According to SevenNet-l3i5 (machine-learned potential), ZrVAs2 (space group P63mc) (remark: not the ground state) has a shear modulus (VRH average) of 40.48 GPa, an E<sub>Hill</sub> of 108.0 GPa, a single-crystal elastic constant C11 of 145.6 GPa, a single-crystal elastic constant C12 of 83.32 GPa, a single-crystal elastic constant C13 of 99.01 GPa and a single-crystal elastic constant C33 of 122.2 GPa.

At the MS-PBEl level, BaFe<sub>2</sub>PAs (space group I4mm) (+0.75% uniaxial deformation along [100]) shows a cell volume per atom of 18.6 Å3/atom.

According to DFT-r2SCAN, PbCdSnS<sub>3</sub> (space group P3m1) (+0.75% (0001) biaxial strain) (remark: without LO-TO splitting) has a highest optical phonon frequency at Γ of 246 cm-1.

At the PBEsol+D3 level, K<sub>2</sub>SrSiO<sub>4</sub> (space group I-42m) shows an effective mass of electrons of 0.46 m_0.

According to DFT-HSE06, Ti<sub>2</sub>Au (space group I4/mmm) has a cell volume per atom of 16.9 Å3/atom.

At the PET-MAD-S 1.6 (machine-learned potential) level, RbPbSbBr<sub>6</sub> (space group P312) shows a bulk modulus of 11 GPa.

According to HSE06+BSE, wolframite-type gallium tantalate (space group P2/c) (+1% uniaxial deformation along [100]) has a refractive index n at 589 nm with electron-hole interaction of 2.263.

According to PET-OMAD-S (machine-learned potential), zinc-blende InP (space group F-43m) (remark: without LO-TO splitting) has a highest optical phonon frequency at Γ of 295 cm-1. When InP (F-43m) is measured, the highest zone-centre phonon is 306.9 cm⁻¹ (zinc blende (B3), confocal micro-Raman).

At the DFT-r2SCAN level, HfNi4Pt (space group F-43m) shows a lowest q = 0 optical phonon frequency ν<sub>opt</sub> (minus sign if imaginary) of 124.5 cm-1.

At the r2SCAN+D3(BJ)-ATM level, Sc2SnAs (space group R-3m) shows an enthalpy of formation of -1.12 eV per atom.

According to PET-MAD-S 1.6 (machine-learned potential), BN (space group F-43m) (-1.2% uniaxial strain along [001]) has a cell volume per atom of 5.8 Å3/atom. Experiment gives unstrained BN (F-43m) a volume of 5.91 Å³/atom (diffraction).

According to HSE12, Sc3GeSe2 (space group Immm) (+1.5% uniaxial strain along [100]) (remark: without LO-TO splitting) has a highest optical phonon frequency at Γ of 264 cm-1.

According to N12, AuAg3In2 (space group Amm2) has a mean density of states in a window of roughly ±0.2 eV centred on E<sub>F</sub> of 0.296 states/eV per atom.

According to DFT-PBEsol, NiRu (space group P4/mmm) has a cell volume per atom of 11.9 Å3/atom.

According to MACE-MPA-0 (machine-learned potential), rhombohedral BiFeO3 (space group R3c) (-1% biaxial strain in the (0001) plane) has an energy difference ΔE with respect to the unstrained lattice of 2.381 meV atom⁻¹ and a ⟨σ<sub>∥</sub>⟩ (tension positive) of -2.925 GPa.

According to EAM (force field), purple plague (AuAl<sub>2</sub>) (space group Fm-3m) (under biaxial strain of +2.4% in the (001) plane, other dimensions fixed) (remark: without LO-TO splitting) has a highest optical phonon frequency at Γ of 182 cm-1.